Computed values

| crystal | space group | system | method | Gibbs free energy relative to the stable Pourbaix phases at 0 V and pH 7 [eV per atom] | fraction of atoms, not counting oxygen and hydrogen, that pass into solution or the gas phase at pH 7 and a potential of 0 V [%] | PBR based on oxygen-containing solid products (pH 7, 0 V) |
|---|---|---|---|---|---|---|
| Y8Bi7Te9 | P-4m2 | pH: 7 | a Pourbaix diagram (r2SCAN+rVV10, with tabulated energies of ions and oxides) | 0.90 | 33 | 0.0 |
| TaVAl2B8 | Pmma | pH: 7 | a Pourbaix diagram (r2SCAN, with tabulated energies of ions and oxides) | 2.90 | 67 | 1.6 |
| Li7Pt2Ag9Sn6 | P3m1 | pH: 7 | a Pourbaix diagram (r2SCAN, with tabulated energies of ions and oxides) | 0.73 | 29 | 0.3 |
| Pt3Cu4Be16Ge | P-43m | pH: 7 | a Pourbaix diagram (r2SCAN, with tabulated energies of ions and oxides) | 2.13 | 0.00 | 1.0 |
| Y3Zr2Sn2Sb | Cmcm | pH: 7 | a Pourbaix diagram (r2SCAN, with tabulated energies of ions and oxides) | 3.05 | 38 | 0.7 |